PET-MAD-S 1.6 (machine-learned potential) predicts that trigonal InGaAlN3 (P3m1) has a formation energy from the elements of -0.73 eV/atom.

optB88-vdW gives tetragonal LaTaO4 (I-4m2) (+1% axial strain in the [110] direction) an elastic strain energy of 0.461 meV per atom and a σ (uniaxial, tension positive) of 0.886 GPa.

MACE-MPA-0 (machine-learned potential) predicts that tetragonal BaSrHfZrO6 (P4_2/m) has a formation energy from the elements of -3.45 eV/atom.

PBE gives orthorhombic Ni3Ag3Sn2 (Pmm2) a N(E) within ~0.2 eV of E_F of 0.613 states/eV per atom.

In experiments on unstrained CoFe (Pm-3m), the volume is 11.66 Å³/atom (diffraction). SevenNet-0 (machine-learned potential) predicts that monoclinic CoFe (C2/m) (+1.5% axial strain in the [010] direction) has a cell volume per atom of 11.5 Å³ per atom.

In experiments on unstrained NiTiO3 (R-3), the saturation moment per atom is 0.446 μB (in a saturating field, 1.5 K, pulsed-field magnetisation). PBE gives ilmenite NiTiO3 ((0001)-plane biaxial strain: +2.4%) a magnetic moment of 0.40 μB per atom.

LDA gives monoclinic TaVSe5 (Pm) ((001)-plane biaxial strain: -1%) (remark: doubtful: the gap is so narrow that the bands may be inverted) a directionally averaged hole effective mass (harmonic mean) of 1.468 mₑ.

MACE-MPA-0+D3(BJ) (machine-learned potential) gives BaCaSb4O12 (P-31m) (-0.8% biaxial strain in the (0001) plane) a cell volume per atom of 14.6 Å³ per atom.

As measured, SnO2 (P42/mnm) at ambient pressure has a Young's modulus of 263 GPa (298 K) and a C33 of 449.6 GPa (single crystal). As measured, SnO2 (cassiterite (rutile structure), P42/mnm) at ambient pressure has a shear modulus of 101.8 GPa (298 K, isotropic average), a C11 of 261.7 GPa (298 K), a C12 of 177.2 GPa (298 K) and a C13 of 155.5 GPa (298 K). rigid-ion Morse (force field) gives rutile SnO2 (P42/mnm) (at 5 GPa) a shear modulus (VRH average) of 120.5 GPa, an isotropic Young's modulus in the Voigt–Reuss–Hill (VRH) scheme of 309.2 GPa, an elastic constant C11 of 326.5 GPa, an elastic constant C12 of 215.7 GPa, an elastic constant C13 of 151.5 GPa and an elastic constant C33 of 449.9 GPa.

PBEsol gives Cr4ZrMo3N8 (Cm) (-1.2% uniaxial strain along [010]) a cell volume per atom of 9.1 Å³ per atom.

AM05 gives trigonal ZnSiN2 (P3m1) a lowest q = 0 optical phonon frequency ν_opt (minus sign if imaginary) of 165.1 1/cm.

optB86b-vdW predicts that tetragonal PdPb2 (I4/mcm) ((001) biaxial strain, ε_∥ = +1%, ε_⊥ = 0) has a N(E) within ~0.2 eV of E_F of 0.497 states/eV per atom, an elastic strain energy of 2.420 meV per atom and a mean in-plane stress (negative in compression) of 1.613 GPa.

PBEsol gives orthorhombic SiWO5 (Amm2) a N(E) within ~0.2 eV of E_F of 0.146 states/eV per atom.

PBE gives orthorhombic Pb2SnS2Te (Immm) ((001)-plane biaxial strain: -4.5%) a calculated E_g of 0.00 eV.

optB88-vdW predicts that cubic GeSi7 (P-43m) has a formation energy from the elements of 0.01 eV/atom.

LDA gives a freestanding sheet of GeSb2SeTe3 (biaxial in-plane strain ε = +1.5%) (remark: doubtful: the gap is so narrow that the bands may be crossed or inverted) a calculated E_g (direct) of 0.410 eV.

HSEsol gives ReO3-type FeF3 (Pm-3m) a calculated E_g of 3.41 eV.

PET-MAD-S 1.6 (machine-learned potential) predicts that rhombohedral Sc6InN7 (R-3m) has a lowest q = 0 optical phonon frequency ν_opt (minus sign if imaginary) of 86.90 1/cm.

PBE predicts that Al2AsBi (P3m1) has a cell volume per atom of 28.1 Å³ per atom.

PBE gives Ruddlesden-Popper Sr2HfO4 (pressure: 4 GPa) a lattice parameter a of 4.074 Å, a length of lattice vector c of 12.70 Å, a density of 6.584 g/cm³, an avg. NN distance r_NN of 2.151 Å and a mean distance d_avg of the 9 nearest atoms from the Sr site of 2.779 Å.

r2SCAN predicts that rhombohedral InAlO3 (R3c) has a formation energy from the elements of -2.52 eV/atom.

PBE predicts that RbO4I (F-43m) (at 1.5 GPa) (remark: doubtful) has a calculated E_g (direct) of 2.023 eV.

In experiments on LaCl3 (P63/m), the band gap is 7.0 eV. r2SCAN gives LaCl3 (Fm-3m) a calculated E_g of 2.94 eV.

PBE predicts that monoclinic Ag2Te ((010)-plane biaxial strain: +0.8%) has an elastic strain energy of 0.823 meV per atom and a mean in-plane stress (negative in compression) of 0.709 GPa.